Computed values

When InSe (R3m) is measured, the smallest direct gap is 1.35 eV (rhombohedral) and the band gap is 1.29 eV (γ). We ran HSE on rhombohedral InSe and found that its calculated least direct gap is 0.99 eV and its calculated band gap with spin-orbit coupling is 0.96 eV.

Experimentally, Y6WO12 (R-3) has a volume of 13.45 Å³/atom (diffraction). When Y<sub>6</sub>WO<sub>12</sub> [R-3] is calculated with HSEsol, the volume is 13 Å³ per atom.

We ran the study of a defect (r2SCAN, against HSE06's band edges) on Ni on Al's site in wurtzite AlN [P63mc] and found that its defect's formation energy in mid-gap, under the growth that favours it is 2.73 eV.

We ran HSE on ordered ZnSe<sub>0.75</sub>S<sub>0.25</sub> [R3m] and found that its volume is 22 Å³ per atom.

When kesterite-type CuZn<sub>2</sub>InS<sub>4</sub> is calculated with HSE, the calculated band gap is 2.0 eV.

We ran DD-RSH-CAM with spin-orbit coupling on Na<sub>5</sub>Hf<sub>2</sub>F<sub>13</sub> [C2/m] and found that its calculated excess of the least direct gap over the band gap by DD-RSH-CAM is 0.02 eV.

We ran r²SCAN on Sr3Au4Al4 [Immm] and found that its bulk modulus is 70 GPa.

We ran r²SCAN on the Co<sub>6</sub>AlSi (101) surface [P4/mmm] and found that its work function is 4.6 eV.

We ran r²SCAN on the (100) surface of GdNiAl2 [Cmcm] (slab: large) and found that its adsorption energy of F by r2SCAN is -2.686 eV.

We ran r²SCAN on the HfZr<sub>4</sub>N<sub>4</sub> (001) surface [I4/m] and found that its adsorption energy of whole CH4 in r2SCAN is -0.14 eV.

We ran RPBE on the MgMnGe (001) surface [P4/nmm] and found that its adsorption energy of H by RPBE is 0.36 eV, its adsorption energy of N by RPBE is 0.81 eV and its adsorption energy of H less that of N by RPBE is -0.44 eV.

We ran r²SCAN on the (10-10) surface of HoMgNi [P-62m] (no spin) and found that its work function is 3.1 eV.

When Y<sub>7</sub>Cu<sub>3</sub>Te<sub>12</sub> [P1] is calculated with HSE, the calculated least direct gap is 1.79 eV and the calculated band gap with spin-orbit coupling is 0.73 eV.

When the Cs<sub>2</sub>P<sub>3</sub> (001) surface [Fmmm] is calculated with r2SCAN+rVV10, the surface energy is 0.3 J/m².

When Pd<sub>7</sub>Te [Fm-3m] is calculated with r²SCAN, the formation energy is -0.1 eV per atom.

When ZrAsS [P4/nmm] is calculated with r2SCAN+rVV10, the density is 6.02 g/cm³, the energy above competing phases is 124 meV/atom, the cohesive energy is 5.36 eV/atom and the states at Fermi level is 0.40 per eV per atom.

When the Na<sub>6</sub>Ni<sub>3</sub>MnSb<sub>2</sub>O<sub>12</sub> (10-1) surface [P2] is calculated with r2SCAN+U, the surface energy is 0.9 J/m².

We ran r²SCAN on Mg<sub>3</sub>Hf<sub>2</sub>In<sub>3</sub> [Pmmm] and found that its shear modulus is 52 GPa and its Young's modulus is 128 GPa.

When Ca<sub>3</sub>Ga<sub>4</sub>O<sub>9</sub> [Cmm2] is calculated with r²SCAN, the net magnetic moment is 0.0 μB per atom.

When SrBiFeTiO<sub>6</sub> [P2<sub>1</sub>] is calculated with r2SCAN+U, the largest atomic moment is 3.97 μB, the magnetisation is 0.00 T and the lead of parallel spins over the best other order is -15 meV per magnetic atom.

We ran r²SCAN on the MgPd<sub>2</sub>In<sub>3</sub> (001) surface [Cmcm] and found that its surface energy is 0.9 J/m².

We ran r2SCAN+rVV10 on ZrSeS [P2<sub>1</sub>/m] and found that its net magnetic moment is 0.0 μB per atom.

When a neutral N vacancy in Zr4CuN2 [I4/mmm] (N-rich) is calculated with r²SCAN, the formation energy is 4.1 eV.

We ran GGA-PBEsol on ZrNi<sub>4</sub>In [F-43m] (elements: metals) and found that its energy of the cheapest swap of two unlike atoms is 1.06 eV.